First-principles data

Sn3GeSSe2Te, two-dimensional (2D) nanosheet
functional: r²SCAN
remark: doubtful
electron affinity (EA): 3.33 eV

tetragonal ZrGa3 (I4/mmm), on the lattice of TiGa3
functional: PBE
computed VBM–CBM gap: 0.00 eV

trigonal silicon carbide (P3m1), +0.75% biaxial strain in the (0001) plane
functional: PBEsol
atomic volume: 10.5 Å3/atom
measured: unstrained SiC (24-layer polytype, R3m): volume 10.37 Å³/atom (diffraction)

orthorhombic VGeSi (Fdd2)
functional: PBEsol
atomic volume: 13.3 Å3/atom

monoclinic BiTaSe4 (P2/m)
functional: LDA
atomic volume: 24.3 Å3/atom

orthorhombic RuPdPtNi (Pmmm), on the lattice of RuCoPtNi
functional: revPBE
net magnetic moment μ: 0.00 μB/atom

monoclinic In2GaAlN4 (Cm)
functional: PET-OMat-S (machine-learned potential)
heat of formation: -0.41 eV atom⁻¹

orthorhombic MnFePt (Fmm2)
functional: PBEsol
remark: doubtful: it includes the strain energy of another functional's geometry
heat of formation: -0.07 eV atom⁻¹

Sn3Ge3N8 (Pm), -0.75% biaxial strain in the (001) plane
functional: PBEsol
remark: doubtful
mh* (harmonic average over directions): 1.952 m_0

rhombohedral CuZnPb2O6 (R3)
functional: SevenNet-0 (machine-learned potential)
atomic volume: 12.6 Å3/atom

monoclinic HfZrCN (Pm)
functional: PBEsol
atomic volume: 12.0 Å3/atom

rhombohedral Be3MgS2Te2 (R3m)
functional: MACE-MPA-0 (machine-learned potential)
atomic volume: 21.1 Å3/atom

Mn3TeO6 (R-3), -1% biaxial strain in the (0001) plane
functional: PBE
remark: not the ground state
net magnetic moment μ: 1.50 μB/atom

tetragonal ScYN2 (P4/mmm)
functional: LDA
C44: 144.0 GPa

monoclinic CrTi2VC4 (C2/m), -1.6% biaxial strain in the (100) plane
functional: r²SCAN
electronic DOS in a window of about ±0.2 eV centered on the Fermi energy: 0.423 states/eV per atom
strain energy per atom: 9.712 meV atom⁻¹
average in-plane stress (σxx + σyy)/2 (tensile > 0): -10.69 GPa

NbSSe, sheet, +2% biaxial strain in its plane
functional: GFN1-xTB (tight binding)
lowest zone-center optical phonon frequency (negative if imaginary): 133.1 cm⁻¹

HfO2 (P42/nmc), +3% shear strain between [001] and [100]
functional: PBEsol
εs: 54.9
measured: unstrained HfO2 (phase not stated): static permittivity 25 (298 K)

monoclinic RuPtGeSi (P2_1), -1.5% biaxial strain in the (010) plane
functional: MACE-MPA-0+D3(BJ) (machine-learned potential)
atomic volume: 13.7 Å3/atom

orthorhombic ordered Sn0.5Ge0.5O2 (Cmmm), -1.5% biaxial strain in the (010) plane
functional: PBE
a-axis lattice constant: 6.429 Å
b: 6.669 Å
lattice parameter c: 3.040 Å
theoretical density: 6.505 g/cc
mean nearest-neighbour (NN) spacing: 1.926 Å
shortest bond length from O to its first coordination sphere: 1.877 Å

hexagonal AgCuAl2 (P-6m2), -0.5% biaxial strain in the (0001) plane
functional: PBEsol
strain perpendicular to the (0001) plane: 0.291 %

hexagonal YNb3C3 (P-6m2), -3% biaxial strain in the (0001) plane
functional: WC
computed VBM–CBM gap: 0.00 eV

monoclinic CdCo2O3 (C2/m)
functional: PBE
heat of formation: -0.67 eV atom⁻¹

GeSSe, two-dimensional (2D) nanosheet
functional: SevenNet-0 (machine-learned potential)
remark: without LO-TO splitting
ω_max(Γ): 311 cm⁻¹

orthorhombic Ni2GeTi (Pmmn)
functional: r²SCAN
electronic DOS in a window of about ±0.2 eV centered on the Fermi energy: 0.484 states/eV per atom